With r²SCAN, we obtain for orthorhombic scandium osmium carbide ScOsC<sub>2</sub> [Cmcm] a net magnetic moment μ of 0.07 μB per atom. With r²SCAN+rVV10, we obtain for tetragonal UMnPO [P4/nmm] a net magnetic moment μ of 0.00 μB per atom. Measurements on NiTiO3 (R-3) find a saturation moment per atom of 0.446 μB (in a saturating field, 1.5 K, pulsed-field magnetisation). With r²SCAN+U, we obtain for ilmenite nickel titanium trioxide [R-3] a net magnetic moment μ of 0.00 μB per atom. With r²SCAN+rVV10, we obtain for tetragonal sodium mercury oxide Na<sub>2</sub>HgO<sub>2</sub> [I4/mmm] a net magnetic moment μ of 0.00 μB per atom. Calculations on tetragonal lithium lanthanum gallium selenide Li<sub>2</sub>LaGaSe<sub>4</sub> [I-42m] with GGA-PBE yield a net magnetic moment μ of 0.00 μB per atom. Calculations on tetragonal potassium borofluoride [I4<sub>1</sub>/a] with r²SCAN+rVV10 yield a net magnetic moment μ of 0.00 μB per atom. Calculations on tetragonal lutetium oxide chloride [P4/nmm] with HSE yield a net magnetic moment μ of 0.00 μB per atom. With r²SCAN, we obtain for PbAu2(CN)4 [P4/mmm] a net magnetic moment μ of 0.00 μB per atom. Calculations on trigonal lithium osmium molybdenum oxide LiOsMoO<sub>6</sub> [P321] with r²SCAN yield a net magnetic moment μ of 0.00 μB per atom. With r²SCAN, we obtain for rhombohedral barium praseodymium manganese oxide Ba<sub>4</sub>PrMn<sub>3</sub>O<sub>12</sub> [R-3m] (remark: 4f moments left out; the magnetic order is undecided) a net magnetic moment μ of 0.00 μB per atom. With r²SCAN+U, we obtain for monoclinic cobalt hafnium fluoride CoHfF<sub>6</sub> [P2<sub>1</sub>/c] a net magnetic moment μ of 0.00 μB per atom. With r²SCAN, we obtain for Mn2Co3NiSi2 [Pn-3m] a net magnetic moment μ of 1.38 μB per atom.